DFT results

1. PtIrPd$_2$Ge$_2$Si$_2$ (Pm, monoclinic): MACE-MPA-0 (machine-learned potential) formation energy per atom -0.52 eV atom⁻¹
2. ε-tantalum nitride (P$\bar{6}$2m, hexagonal), (10$\bar{1}$0) face, 6.0 Å thick: DFT-PBE surface energy γ 3.26 J m-2
3. MgZn$_2$O$_3$ (R3, rhombohedral), In substitutional on Zn (site 2 of 2), 1/8 substitution: DFT-PBEsol computed largest eigenvalue gap in the neighborhood of the Fermi level 0.947 eV, computed ε(lowest unoccupied) − ε(highest occupied) 0.000 eV; vs experiment: MgZn2O3 (alloy, P63mc): band gap = 3.99 eV (film, optical transmission)
4. MgZnSe2, (11-20) film, about 10 Å thick, with O for the outermost Se: DFT-PBEsol ionization potential 5.42 eV
5. TaWS$_2$Se$_2$ (P3m1, trigonal), N substitutional on S (next to 3 Ta), 1/8 substitution: DFT (LDA) (remark: doubtful: it includes the strain energy of another functional's geometry) substitution energy 0.51 eV
6. ZrTi$_3$O$_8$ (Pm, monoclinic): DFT-PBEsol lattice parameter a 6.042 angstrom, lattice constant b 3.791 angstrom, c-axis lattice parameter 9.184 angstrom
7. silver bifluoride (R$\bar{3}$m, rhombohedral): DFT-PBE (remark: doubtful: it includes the strain energy of another functional's geometry) formation energy per atom -1.30 eV atom⁻¹
8. HgZnTe$_2$ (R3m, rhombohedral): r²SCAN+D4 (remark: doubtful: it includes the strain energy of another functional's geometry) formation energy per atom -0.34 eV atom⁻¹
9. zinc-blende SiGe (F-43m), (110) surface, 11.8 Å film, hydrogen-capped: HSE06@PBE ionization potential 4.77 eV
10. YIn$_2$Ga$_3$N$_6$ (P31m, trigonal): PET-OMAD-S (machine-learned potential) formation energy per atom -0.48 eV atom⁻¹
11. hexagonal lanthanum chloride, (0001) face, 8.7 Å thick: HSE06@PBE electron affinity (EA) 1.52 eV
12. r-boron nitride (R3m, rhombohedral), atomically thin sheet, thickness of 4 layers: DFT (LDA) computed E$_g$ 3.88 eV; vs experiment: BN (R3m): optical gap = 6.15 eV (film, 1 layer, 4 K, deep-UV reflectance contrast)